Calculated properties

r2SCAN gives HZn<sub>2</sub>BO<sub>4</sub> (P2<sub>1</sub>) a calculated widest DOS gap near the Fermi level E<sub>F</sub> of 3.577 eV and a calculated HOMO-LUMO gap of 3.577 eV. Measurements on it find a band gap of 5.33 eV (powder, 295 K, diffuse reflectance). LDA gives ordered BaTe<sub>0.25</sub>Se<sub>0.75</sub> (Im-3m) (remark: doubtful: it includes the strain energy of another functional's geometry) an energy of mixing ΔE<sub>mix</sub> (reference states: BaTe and BaSe, both in space group Pm-3m) of 18.81 meV per atom. PBEsol gives Mg2SiO4 (Fddd) an average volume per atom of 10.5 Å³/atom. Experiment gives Mg2SiO4 (Pnma) a volume of 10.37 Å³/atom (298 K, diffraction). r2SCAN gives the point defect V<sub>Se</sub><sup>×</sup> in ordered Mg<sub>0.75</sub>Cd<sub>0.25</sub>Se (P-43m) (32-atom supercell, referenced to the pure elements) an E<sub>f</sub> of 3.90 eV. PET-OMat-S (machine-learned potential) predicts that the point defect V<sub>Rh</sub><sup>×</sup> in In<sub>4</sub>Pd<sub>2</sub>Rh (I4/mmm) (28-atom supercell, referenced to the pure elements) has an E<sub>f</sub> of 0.75 eV. r2SCAN gives Cu<sub>4</sub>Ag<sub>2</sub>Ni (100) (I4mm) (d<sub>slab</sub> = 5.5 Å) a density of states within about 0.2 eV of the Fermi energy of 0.496 states/eV per atom. PBEsol predicts that the point defect Te<sub>Br</sub> in NiCs<sub>2</sub>BrCl<sub>5</sub> (I4mm) (1 out of 4) has a total spin moment per cell of 3 μ_B and a maximum local spin moment of 0.634 μ_B. HSE06 gives a film with its surfaces parallel to the (010) planes of RhIrW (~9 Å thick, indexed on the ordered crystal's axes, outermost Ir replaced by Ni) a calculated band gap of 0.00 eV. HSE06 predicts that ordered Cd<sub>0.5</sub>Zn<sub>0.5</sub>S (Pna2<sub>1</sub>) has a calculated E<sub>g</sub> (direct) of 2.657 eV. PBEsol gives the point defect Ga<sub>Al</sub> (3-fold site) in Al<sub>3</sub>Rh (P6<sub>3</sub>/mmc) (1 out of 24) a density of states within about 0.4 eV of the Fermi energy of 0.229 states/eV per atom. r2SCAN predicts that AlZnPdBa (11-20) (R3m) (d<sub>slab</sub> = 8.7 Å) (remark: doubtful) has a density of states within about 0.2 eV of the Fermi energy of 0.707 states/eV per atom. optB88-vdW gives Ag<sub>3</sub>Pt<sub>2</sub> (110) (P4<sub>2</sub>/m) (d<sub>slab</sub> = 8.9 Å) a workfunction of 5.03 eV. PBEsol predicts that the (010) surface of Rb2CaZn2Se4 (C2/m) (8.2 Å film) has an ionisation energy of 4.08 eV. r2SCAN predicts that Ge substituting for Si (site 1 of 3) in SnSi7C8 (Fmm2) (1 in 14) has a unit-cell parameter a of 6.295 angstrom, a b-axis lattice constant of 12.61 angstrom, a length of lattice vector c of 8.897 angstrom, a mean dopant–neighbour distance over the 4 closest atoms of 1.968 angstrom and a relative variation of the volume per atom of 0.926 %. TM predicts that Ni<sub>4</sub>Pd<sub>2</sub>PtFe (Pmmm) has a density of states within about 0.4 eV of the Fermi energy of 1.071 states/eV per atom, a spin polarization P close to the Fermi level of -49.37 % and a maximum local spin moment of 3.041 μ_B. r²SCAN+D3(BJ) gives HfZr2S2Te4 (Cm) a density of states within about 0.4 eV of the Fermi energy of 0.211 states/eV per atom. HSE06+D3(BJ) gives a neutral Xe interstitial in Ga2AlTe3 (C2/m) (36-atom cell) a calculated widest DOS gap near the Fermi level E<sub>F</sub> of 1.093 eV and a calculated HOMO-LUMO gap of 1.093 eV. LDA gives the (101) surface of CaAuBi2 (P4/nmm) (12.6 Å film) a calculated band gap of 0.00 eV. PBEsol gives Hg substituting for Al (3-fold site) in NiAl3 (Pnma) (1 in 24) a density of states within about 0.4 eV of the Fermi energy of 0.307 states/eV per atom. rVV10 gives the point defect V<sub>Te</sub><sup>×</sup> (site 3 of 5) in Pt<sub>4</sub>TiSe<sub>5</sub>Te<sub>5</sub> (P3m1) (supercell size: 45 atoms) (remark: doubtful) a total spin moment per cell of 0.504 μ_B. SevenNet-0 (machine-learned potential) predicts that the point defect Cu<sub>Zn</sub> in ZnLaC (C2/m) (1 out of 8) has an energy of substitution of 0.26 eV. PBEsol gives the point defect La<sub>Ba</sub> (11-fold site) in InSrBa<sub>2</sub> (P1) (1 out of 16) a unit-cell parameter a of 7.309 angstrom, a b-axis lattice constant of 10.52 angstrom, a length of lattice vector c of 10.56 angstrom, a mean dopant–neighbour distance over the 11 closest atoms of 3.869 angstrom and a relative variation of the volume per atom of -1.661 %. PET-MAD-S 1.6 (machine-learned potential) gives Si4C3Ge (Pmc21) a formation energy per atom of 0.06 eV per atom. PET-OMat-S (machine-learned potential) gives NiSr<sub>2</sub>F<sub>6</sub> (P-3m1) an elastic stiffness c44 of 30.41 GPa, a highest phonon frequency at q = 0 for the cell used in the calculation of 463.9 cm^-1, a ν<sub>H</sub> of 0.320, a v<sub>L</sub> (polycrystal) of 4.988 km s⁻¹, a shear sound speed (polycrystalline) of 2.569 km s⁻¹ and an elastic Debye temperature θ<sub>D</sub> of 362.8 K. PBEsol predicts that the point defect Bi<sub>Zr</sub> in ZrS (P4/nmm) (1 out of 16) has a density of states within about 0.4 eV of the Fermi energy of 0.574 states/eV per atom. PBEsol gives the point defect V<sub>Pd</sub><sup>×</sup> (10-fold site) in SnPd<sub>7</sub>Sb<sub>2</sub> (I4/mmm) (supercell size: 30 atoms) a density of states within about 0.4 eV of the Fermi energy of 0.372 states/eV per atom. SOGGA gives GaRh<sub>3</sub> (100) (Pmmn) (d<sub>slab</sub> = 8.7 Å) (remark: doubtful: it includes the strain energy of another functional's geometry) a surface formation energy of 2.04 J/m². WC predicts that the point defect Cu<sub>Fe</sub> in L12 PtFe<sub>3</sub> (1 out of 24) has a density of states within about 0.4 eV of the Fermi energy of 1.226 states/eV per atom, a spin polarization P close to the Fermi level of -24.31 %, a total spin moment per cell of 61.58 μ_B and a maximum local spin moment of 2.615 μ_B. LDA gives the point defect Ca<sub>i</sub><sup>×</sup> in CdCa<sub>2</sub>I<sub>6</sub> (P-31m) (supercell size: 27 atoms) (remark: doubtful) a total spin moment per cell of 0.130 μ_B and a maximum local spin moment of 0.025 μ_B. OFR2 gives Ta2WAu (Ama2) (remark: doubtful: it includes the strain energy of another functional's geometry) an energy of mixing ΔE<sub>mix</sub> (reference states: W<sub>3</sub>Au and Ta<sub>3</sub>Au, both in space group Pm-3n) of -6.413 meV per atom. optPBE-vdW gives the point defect Ag_{Ru} in cubic Ga3RuTb (Pm-3m) (1 in every 6 substituted) (remark: doubtful) a total spin moment per cell of 34.57 μ_B. PBEsol predicts that Bi<sub>2</sub>PdRuHf<sub>2</sub> (010) (I-42d) (d<sub>slab</sub> = 9.0 Å) has a surface formation energy of 1.46 J/m².